First-principles data

* rutile iron dioxide: r²SCANh volume 9.9 Å³ per atom; vs lab value: FeO2 (P1): volume 14.21 Å³/atom (diffraction)